First-principles data

compound & symmetry & system & experimental value & theory & result \\
\hline
CeRuAsO & P4/nmm & - & - & GGA-PBEsol & density of states within about 0.2 eV of the Fermi level 1.236 states/eV per atom; spin polarisation near the Fermi level 65.17 %; shear modulus (Hill average) 66.38 GPa; Young's modulus (Hill average) 168.2 GPa; elastic constant C11 236.2 GPa; elastic constant C12 93.21 GPa \\
C6H20Cl2N2O10 & C2/c & - & volume = 8.63 Å³/atom (150 K, diffraction) & rVV10 & volume 8.4 Å³ per atom \\
trigonal Pb₅SnS₃Te₃ & P3m1, trigonal & -1.2% uniaxial strain along [0001] & - & PET-OMAD-S (machine-learned potential) & energy relative to the unstrained cell 0.521 meV/atom; uniaxial stress, positive in tension -0.442 GPa \\
monoclinic ordered GeTe₀.₅S₁.₅ & C2, monoclinic & +0.5% uniaxial strain along [010] & - & revTPSS & volume 25.3 Å³ per atom \\
orthorhombic Ta-W compound TaW₃ & Immm, orthorhombic & +3% biaxial strain in the (100) plane & - & EAM (force field) & volume 16.9 Å³ per atom \\
hexagonal Pt-Ag compound PtAg₁₅ & P6̄m2, hexagonal & - & - & GGA-PBEsol & lowest optical phonon at the zone centre (negative if imaginary) 50.09 cm⁻¹ \\
Ni3Sn & Fm-3m & at 16 GPa & - & HSE & density of states within about 0.2 eV of the Fermi level 0.396 states/eV per atom; mean Fermi velocity 8.180 10⁵ m/s \\
orthorhombic Y₃TaO₇ (yttrium tantalum oxide) & Cmcm, orthorhombic & -3% biaxial strain in the (010) plane & - & HSEsol & calculated smallest direct gap 4.835 eV \\
orthorhombic Mg-Ti-Cd-Ga compound MgTiCdGa & Pmmm, orthorhombic & -1.5% biaxial strain in the (010) plane & - & HSE & density of states within about 0.2 eV of the Fermi level 0.306 states/eV per atom; mean Fermi velocity 6.381 10⁵ m/s \\
Ba2CdF6 & I4/mmm & - & - & GGA-PBEsol & electron effective mass 0.54 electron masses \\
monoclinic CuCdF₅ (copper cadmium fluoride) & C2/m, monoclinic & - & - & GGA-PBEsol & magnetic moment 0.15 μB per atom \\
orthorhombic Ru-Rh-Al compound Ru₃RhAl₄ & Cmmm, orthorhombic & - & - & r²SCAN & formation energy -0.86 eV per atom \\